DFT results

orthorhombic Cl2 Cr1 O2 Ti1 (space group Pmm2)
functional: HSEsol
largest on-site spin moment: 2.551 μ_B

monoclinic Ga1 In3 Se2 Te2 (space group C2), -2.4% uniaxial strain along [001], other dimensions held
functional: DFT (PBEsol)
strain-induced change in total energy: 3.779 meV atom⁻¹
σ$_{uniaxial}$ (tensile > 0): -1.800 GPa

trigonal Co1 Mn1 Ru2 (space group P3m1)
functional: r2SCAN meta-GGA
net magnetization: 0.99 μ_B/atom

B1 SrTe, +2% uniaxial strain along [111]
functional: DFT (PBE)
mean atomic volume: 38.3 A^3/atom

orthorhombic CaCl$_{2}$ (space group Pnnm)
functional: PBEsol+D3(BJ)
m$_{h}$* (harmonic average over directions): 1.146 m_0

orthorhombic Hf1 O6 Sn2 Zr1 (space group Pmm2), on the lattice of Ge2ZrHfO6
functional: DFT (PBEsol)
electron band mass: 0.31 m_0

tetragonal O2 Sn1 (space group P4$_{2}$/nmc)
functional: r2SCAN meta-GGA
remark: doubtful: two programs disagree under PBEsol; without LO-TO splitting
highest-frequency Γ mode without LO–TO splitting: 736 cm^-1
measured: O2 Sn1 (rutile (cassiterite), P42/mnm): highest zone-centre phonon 773 cm⁻¹ (Raman)

monoclinic ordered Ge$_{0.25}$Si$_{0.75}$C (space group Cm)
functional: PET-MAD-S 1.6 (machine-learned potential)
mean atomic volume: 10.8 A^3/atom

tetragonal Al2 Ga1 In1 N4 (space group I-4), at 5 GPa
functional: DFT (PBEsol)
theoretical lowest direct bandgap: 2.196 eV

rhombohedral Al2 N5 Sc2 Y1 (space group R3m)
functional: DFT (PBE)
remark: doubtful: the gap is so narrow that the bands may be inverted
m$_{h}$* (harmonic average over directions): 0.414 m_0

triclinic H2 Na1 O9 Sb3 (space group P-1)
functional: DFT (PBEsol)
theoretical lowest direct bandgap: 1.706 eV

cubic SrTiO$_{3}$ (space group Pm-3m), +1.5% uniaxial strain along [111]
functional: rev-vdW-DF2
remark: doubtful
softest optical mode frequency at q = 0 (negative if unstable): -143.9 cm^-1

trigonal C2 Si1 Ta1 (space group P3m1)
functional: PET-MAD-S 1.6 (machine-learned potential)
remark: without LO-TO splitting
highest-frequency Γ mode without LO–TO splitting: 846 cm^-1

rhombohedral In1 Sb3 Se3 Te3 (space group R3m)
functional: PBE+D3(BJ)
density ρ: 6.402 g/cm^3
average nearest-neighbour interatomic distance: 2.910 Å
lattice parameter along the a axis: 4.161 Å
cell parameter along the c axis: 57.09 Å
avg. NN distance at the In site (6 neighbors): 2.988 Å

GeSi7C8 (space group P3m1), +1.5% uniaxial strain along [0001]
functional: GFN1-xTB (tight binding)
theoretical electronic band gap: 2.46 eV

cubic Ca1 Pb3 (space group Pm-3m), on the lattice of LaPb3
functional: MACE-MPA-0 (machine-learned potential)
polycrystalline shear modulus in the Voigt-Reuss-Hill approximation: 14.70 GPa
Hill-averaged Young's modulus: 38.69 GPa
elastic modulus C$_{11}$: 49.39 GPa
elastic modulus C$_{12}$: 27.74 GPa
elastic modulus C$_{44}$: 18.05 GPa
Voigt-Reuss-Hill Poisson ratio ν$_{VRH}$: 0.316